LiCdCl3 (Pm-3m, No. 221)
functional: MACE-MPA-0 (machine-learned potential)
V/N: 28.3 Å3/atom

SnGe5Se5Te (P3m1, No. 156), pressurized to 1.5 GPa
functional: LDA+SOC
V/N: 22.2 Å3/atom

wurtzite MgTe (P63mc)
functional: LDA
V/N: 32.5 Å3/atom
measured: volume = 33.00 Å³/atom (diffraction)

ordered In0.25Ga0.5Al0.25As (P-42m, No. 111)
functional: GGA-PBEsol
V/N: 24.0 Å3/atom

SrZrPt2 (P4/mmm)
functional: HSE
V/N: 21.8 Å3/atom

PbSbO2I (Cmcm)
functional: GGA-PBEsol
V/N: 21.3 Å3/atom

Ti2CrH2 (I4/mmm, No. 139)
functional: LDA
V/N: 9.4 Å3/atom

NbCu2 (P6/mmm, No. 191), pressurized to 12 GPa
functional: MS0
V/N: 12.6 Å3/atom

AuIn2SbTe2 (I-4m2)
functional: rev-vdW-DF2
V/N: 35.3 Å3/atom

Sc6Sn2SiTe3 (C2/m, No. 12), pressurized to 1.5 GPa
functional: r²SCAN
V/N: 24.4 Å3/atom

GaAs (P42/mnm, No. 136), +1.2% (001) biaxial strain
functional: LDA
V/N: 23.9 Å3/atom
measured: unstrained GaAs (F-43m): volume = 22.59 Å³/atom (diffraction)

LaAuSe2 (Pnnm, No. 58)
functional: GGA-PBEsol
V/N: 27.3 Å3/atom

Ag2Zn (I4/mmm), +2.4% biaxial strain in the (100) plane
functional: HSE12s
V/N: 17.0 Å3/atom

ordered HgSe0.6Te0.4 (R3m, No. 160)
functional: MACE-MPA-0 (machine-learned potential)
V/N: 33.5 Å3/atom

Ti2Ag (I4/mmm, No. 139), +1% uniaxial deformation along [100]
functional: GGA-PBEsol
V/N: 16.6 Å3/atom

Sn4GeSe6 (C2/m)
functional: r²SCAN
V/N: 26.7 Å3/atom

GeSb2Se4 (R-3m, No. 166), pressurized to 1.5 GPa
functional: rVV10
V/N: 26.1 Å3/atom

dhcp Pd
functional: GGA-PBEsol
V/N: 14.6 Å3/atom
measured: Pd (Fm-3m): volume = 14.75 Å³/atom (diffraction)

ordered Mg0.25Hg0.75O (P-43m, No. 215)
functional: HISS
V/N: 15.6 Å3/atom

Sc2Cu2GeSn (P3m1)
functional: SCAN
V/N: 17.4 Å3/atom

AuCuZnAl (F-43m, No. 216)
functional: HSE
V/N: 14.6 Å3/atom

α-Sn, +0.8% uniaxial deformation along [001]
functional: GFN1-xTB (tight binding)
V/N: 34.5 Å3/atom
measured: unstrained Sn (Fd-3m): volume = 34.19 Å³/atom (diffraction)

TaVAsP (Imm2, No. 44)
functional: rSCAN
V/N: 15.3 Å3/atom

CsKPtC2 (P3m1)
functional: r²SCAN
V/N: 26.9 Å3/atom

GaAl2N3 (P3m1), -2% biaxial strain in the (0001) plane
functional: PET-OMat-S (machine-learned potential)
V/N: 10.7 Å3/atom

MoSi2-type Zr2Pd (I4/mmm, No. 139)
functional: r²SCAN
V/N: 20.0 Å3/atom
measured: volume = 19.87 Å³/atom (diffraction)

La2GaSe (R-3m, No. 166)
functional: SOGGA
V/N: 28.3 Å3/atom

MoCo (Pmma, No. 51)
functional: r²SCAN
V/N: 12.6 Å3/atom

Nb5Mo3 (P4/mmm)
functional: r²SCAN
V/N: 17.0 Å3/atom

MoN (P-62m, No. 189)
functional: r²SCAN
V/N: 10.8 Å3/atom
measured: MoN (P63mc): volume = 10.01 Å³/atom (diffraction)

LiIn3 (I4/mmm, No. 139)
functional: HISS
V/N: 23.1 Å3/atom

LiTa3O8 (Cm, No. 8)
functional: SCAN+rVV10
V/N: 13.1 Å3/atom
measured: LiTa3O8 (C2/c): volume = 11.41 Å³/atom (diffraction)